1. Ru₃CuO₁₂ (space group R3c): r2SCAN meta-GGA energy above hull 103 meV/atom, cohesive energy 4.25 eV/atom, density 3.19 g/cm³
2. alpha-V2O5 (space group Pmmn): r²SCAN+rVV10 mean linear thermal expansion at 300 K 12.6 ppm/K, mean Gruneisen parameter at 300 K 0.72, thermal pressure at 300 K 1.7 MPa/K, zero point swelling 0.49 % of volume, volume at 300 K 12.49 Å³/atom, density at 300 K 3.45 g/cm³; vs measured: linear thermal expansion coefficient 17.2 10⁻⁶/K (303 to 902 K, X-ray powder diffraction), volume 12.80 Å³/atom (292 K, diffraction), density 3.4 g/cm³ (α)